DFT results

orthorhombic InAl4SbAs4 [Imm2], +1.5% biaxial strain parallel to (001)
functional: PBEsol
remark: doubtful
mean electronic dielectric constant ε∞: 11.19
mean long-wavelength refractive index: 3.346

orthorhombic NaMg3ZnPAs2 [Pmm2]
functional: PBEsol
remark: doubtful
mean electronic dielectric constant ε∞: 9.833
mean long-wavelength refractive index: 3.136

Mg2GeO4 [P-3m1]
functional: PBEsol+D3(BJ)
mean electronic dielectric constant ε∞: 3.131
mean long-wavelength refractive index: 1.770
signed birefringence (nε − nω): 0.064
measured: Mg2GeO4 (Fd-3m): refractive index = 1.769 (powder, at 589 nm, grain immersion in white light)

rhombohedral CdTlN3O6 [R3]
functional: AM05
mean electronic dielectric constant ε∞: 3.510
mean long-wavelength refractive index: 1.873
signed birefringence (nε − nω): 0.007

monoclinic ZnGa2S2Te2 [C2]
functional: PBEsol
remark: doubtful
mean electronic dielectric constant ε∞: 8.728
mean long-wavelength refractive index: 2.954

rhombohedral Ga5AlP2As4 [R3]
functional: GAM
remark: doubtful
mean electronic dielectric constant ε∞: 11.20
mean long-wavelength refractive index: 3.347

tetragonal NaCdPO4 (sodium cadmium phosphate) [I-4]
functional: r²SCAN+D3(BJ)
mean electronic dielectric constant ε∞: 2.455
mean long-wavelength refractive index: 1.567
signed birefringence (nε − nω): 0.001

orthorhombic SrZnO2 (strontium zinc oxide) [Cmcm]
functional: PBEsol
mean electronic dielectric constant ε∞: 4.301
mean long-wavelength refractive index: 2.074
frequency of the lowest Γ-point optical mode (negative values denote imaginary frequencies): -32.65 cm-1

monoclinic LaScGeO5 [C2/c]
functional: PBEsol
mean electronic dielectric constant ε∞: 4.222
mean long-wavelength refractive index: 2.055

coesite (silica), (100) plane strained biaxially by +2.4%, remaining dimensions unchanged
functional: r²SCAN+D3(BJ)
mean electronic dielectric constant ε∞: 2.503
mean long-wavelength refractive index: 1.582
measured: unstrained SiO2 (coesite, C2/c): refractive index = 1.595 (at 589 nm, mean index, natural mineral); unstrained SiO2 (phase not stated): electronic permittivity = 2.3 (square of refractive index)

triclinic RbLi2InBrCl5 [P1]
functional: r2SCAN
mean electronic dielectric constant ε∞: 2.557
mean long-wavelength refractive index: 1.599

tetragonal Cs2H2S [I4/mmm]
functional: PBEsol
mean electronic dielectric constant ε∞: 3.948
mean long-wavelength refractive index: 1.987
signed birefringence (nε − nω): 0.084

MgCdO2 [R3m]
functional: EV93
remark: doubtful
mean electronic dielectric constant ε∞: 4.001
mean long-wavelength refractive index: 2.000

tetragonal Rb2SeCl4I2 [I4/mmm]
functional: r2SCAN
mean electronic dielectric constant ε∞: 4.222
mean long-wavelength refractive index: 2.055

Li2PbGeS3Se [Cm]
functional: LDA
mean electronic dielectric constant ε∞: 8.073
mean long-wavelength refractive index: 2.841

CsAgSnCl6 [P312]
functional: AM05
mean electronic dielectric constant ε∞: 2.735
mean long-wavelength refractive index: 1.654

Pb4CdS5 [I4]
functional: PBEsol
remark: doubtful
mean electronic dielectric constant ε∞: 15.48
mean long-wavelength refractive index: 3.935

tetragonal CaNbNO2 [P4mm]
functional: PBEsol
mean electronic dielectric constant ε∞: 5.349
mean long-wavelength refractive index: 2.313
signed birefringence (nε − nω): 0.099

Ca3PbS4 [P4/mmm], at 6 GPa
functional: LDA
remark: doubtful
mean electronic dielectric constant ε∞: 8.872
mean long-wavelength refractive index: 2.979

tetragonal Cu2CaGeS4 [I-42m]
functional: PBEsol
remark: doubtful
mean electronic dielectric constant ε∞: 7.898
mean long-wavelength refractive index: 2.810

monoclinic Rb2PdHg2Cl8 [C2/m]
functional: PBEsol
mean electronic dielectric constant ε∞: 3.486
mean long-wavelength refractive index: 1.867

Rb2HfClBr5 [I4mm]
functional: LDA
mean electronic dielectric constant ε∞: 3.381
mean long-wavelength refractive index: 1.839
signed birefringence (nε − nω): -0.029

β-BaHfP2O8
functional: LDA+U
mean electronic dielectric constant ε∞: 3.042
mean long-wavelength refractive index: 1.744
signed birefringence (nε − nω): -0.002

orthorhombic InVO4 (indium vanadate) [Cmcm]
functional: PBEsol+U
mean electronic dielectric constant ε∞: 4.163
mean long-wavelength refractive index: 2.040